DFT results

Task: estimate the DFT-r2SCAN result for LaPdSn₂ [No. 63].
Answer: mean atomic volume 25.4 Å^3/atom

Q: What does DFT-r2SCAN give for DyCd₄ [No. 74]?
A: The mean atomic volume is 23.0 Å^3/atom.

Q: What does DFT-HSE06 give for CsCuO [No. 139]?
A: The mean atomic volume is 25.0 Å^3/atom.
In experiments on CsCuO (Ama2), the volume is 25.60 Å³/atom (diffraction).

Task: estimate the r2SCANh result for NaNbO₃ [No. 33].
Answer: mean atomic volume 11.8 Å^3/atom
In the lab, NaNbO3 (Pbcm) shows a volume of 11.92 Å³/atom (diffraction).